* C7H3ClN2O2 (P-1, triclinic), external pressure of 1.5 GPa: rVV10 (remark: doubtful) reciprocal of the direction-averaged inverse hole effective mass 3.107 m₀
* ClF3Ge (Cmc2_1, orthorhombic), external pressure of 3 GPa: PBEsol+D3(BJ) (remark: doubtful) reciprocal of the direction-averaged inverse hole effective mass 2.763 m₀
* F8TlV (Amm2, orthorhombic), uniaxial [001] strain of +1%: WC reciprocal of the direction-averaged inverse hole effective mass 0.963 m₀
* MoS7TeW3 (P3m1, trigonal): DFT (r2SCAN) reciprocal of the direction-averaged inverse hole effective mass 1.171 m₀
* K4O4Ru (C2/m, monoclinic): DFT (PBEsol) (remark: doubtful: the gap is so narrow that the bands may be inverted) reciprocal of the direction-averaged inverse hole effective mass 7.414 m₀
* monoclinic benzene (C6H6) (P2_1/c, monoclinic): rVV10 (remark: doubtful) reciprocal of the direction-averaged inverse hole effective mass 2.515 m₀
* Br2GeI (C2/m, monoclinic), external pressure of 1 GPa: r2SCAN+D3(BJ) reciprocal of the direction-averaged inverse hole effective mass 1.972 m₀
* LiLu2NbO6 (P2_1/c, monoclinic), biaxially strained by -0.8% in the (010) plane: DFT (PBEsol) (remark: doubtful) reciprocal of the direction-averaged inverse hole effective mass 2.744 m₀
* Br2Cl4SeTl2 (I4/mmm, tetragonal), biaxially strained by +3% in the (001) plane: hybrid DFT (HSE06) (remark: doubtful: two programs disagree under PBEsol) reciprocal of the direction-averaged inverse hole effective mass 1.463 m₀
* C9H4IN3S2 (P21/c): r2SCAN+D3(BJ) reciprocal of the direction-averaged inverse hole effective mass 7.023 m₀
* delta-GaSe: r2SCAN+D3(BJ) reciprocal of the direction-averaged inverse hole effective mass 0.309 m₀ [lab value: GaSe (P63mc): hole mass 1.33 m_e (film, 2 layers, in the basal plane, room-temperature ARPES)]
* C12H8N2O4 (P-1, triclinic), external pressure of 1 GPa: PBEsol+D3(BJ) (remark: doubtful) reciprocal of the direction-averaged inverse hole effective mass 5.092 m₀